Computed values

* trigonal Hg2Mg4SeTe5 (space group P3m1, trigonal): PET-OMat-S (machine-learned potential) (remark: without LO-TO splitting) highest Γ-point phonon frequency 285 1/cm
* rhombohedral Cs3Li3Bi2 (space group R-3m, rhombohedral): DFT (LDA) (remark: without LO-TO splitting) highest Γ-point phonon frequency 438 1/cm
* tetragonal barium disulfide (space group I4/mmm, tetragonal): DFT-PBEsol (remark: without LO-TO splitting) highest Γ-point phonon frequency 501 1/cm; vs experiment: BaS2 (C2/c): highest zone-centre phonon = 474 cm⁻¹ (nanostructure, Raman)
* monoclinic Zr5W (space group C2/m, monoclinic), on the lattice of Ta5W: DFT-PBEsol (remark: without LO-TO splitting) highest Γ-point phonon frequency 229 1/cm
* monoclinic AsSeBr (space group P21/m, monoclinic), on the lattice of AsSeCl: rev-vdW-DF2 (remark: without LO-TO splitting) highest Γ-point phonon frequency 260 1/cm
* tetragonal Li2BeSiTe4 (space group I-4, tetragonal), at 6 GPa: DFT-PBEsol (remark: without LO-TO splitting) highest Γ-point phonon frequency 531 1/cm
* BaTiAs2 (space group P63/mmc): DFT-r2SCAN (remark: without LO-TO splitting) highest Γ-point phonon frequency 256 1/cm
* NbAuAl (space group P63/mmc): MACE-MPA-0 (machine-learned potential) (remark: without LO-TO splitting) highest Γ-point phonon frequency 257 1/cm
* tetragonal Sr2MnSnO6 (space group I4/m, tetragonal), on the lattice of Sr2TiSnO6: DFT-r2SCAN (remark: without LO-TO splitting) highest Γ-point phonon frequency 732 1/cm
* LaNi2B2C (space group I4/mmm): PET-OMat-S (machine-learned potential) (remark: without LO-TO splitting) highest Γ-point phonon frequency 1240 1/cm
* Sr2IrH5 (space group I4mm), +2.4% uniaxial strain along [001]: DFT (LDA) (remark: without LO-TO splitting) highest Γ-point phonon frequency 1976 1/cm
* HfZrTiS6 (space group Cm), -2.4% uniaxial strain along [010]: PET-OMAD-S+D3(BJ) (machine-learned potential) (remark: without LO-TO splitting) highest Γ-point phonon frequency 359 1/cm